Simulation summary

Cr4TiVC4 (C2/m), on the lattice of Cr4HfVC4
functional: DFT-PBE
net magnetic moment μ: 0.3 μB/atom

SrMn2Si2O7 (Cmcm, #63)
functional: DFT (r2SCAN)
net magnetic moment μ: 0.0 μB/atom

AuFeF4 (I4/mcm, #140)
functional: DFT (r2SCAN)
net magnetic moment μ: 0.0 μB/atom

KBe3NiF9 (P-6c2)
functional: PBE+U
net magnetic moment μ: 0.1 μB/atom

B2 MnZn (Pm-3m, #221)
functional: DFT-PBEsol
remark: not the ground state
net magnetic moment μ: 1.4 μB/atom

CrCo2Al (Fm-3m, #225), (001) biaxial strain, ε∥ = +2.4%, ε⊥ = 0
functional: DFT-PBEsol
net magnetic moment μ: 0.8 μB/atom
observed: unstrained CrCo2Al (Fm-3m): saturation moment per atom = 0.388 μB

MnCo2Pd (P4mm, #99), +2% [110] uniaxial strain
functional: DFT-PBE
net magnetic moment μ: 1.9 μB/atom

WVMo2Te8 (P3m1, #156)
functional: rev-vdW-DF2
net magnetic moment μ: 0.1 μB/atom

HgFe2S4 (Fd-3m)
functional: DFT (LDA)
net magnetic moment μ: 0.3 μB/atom

W2V2SeTe7 (P3m1, #156)
functional: DFT (r2SCAN)
net magnetic moment μ: 0.2 μB/atom

Cu4FeAs2O10 (P-1)
functional: DFT (r2SCAN)
net magnetic moment μ: 0.1 μB/atom

TiTaCo6 (P4/mmm, #123), (100) in-plane biaxial strain of +3%
functional: WC
net magnetic moment μ: 0.5 μB/atom

MnNiP (P-62m, #189), (11-20) in-plane biaxial strain of +0.8%
functional: DFT-PBE
net magnetic moment μ: 0.8 μB/atom

pyrochlore Lu2V2O7
functional: PBE+U
net magnetic moment μ: 0.2 μB/atom
observed: net moment = 0.176 μB/atom (at 5 K, by magnetisation measurements, on a polycrystal)

V13MnCo12 (R-3m)
functional: DFT-PBE
net magnetic moment μ: 0.0 μB/atom

Ca2Cr2O5 (Pbam, #55), (001) in-plane biaxial strain of +2%
functional: hybrid DFT (HSE06)
remark: not the ground state
net magnetic moment μ: 0.7 μB/atom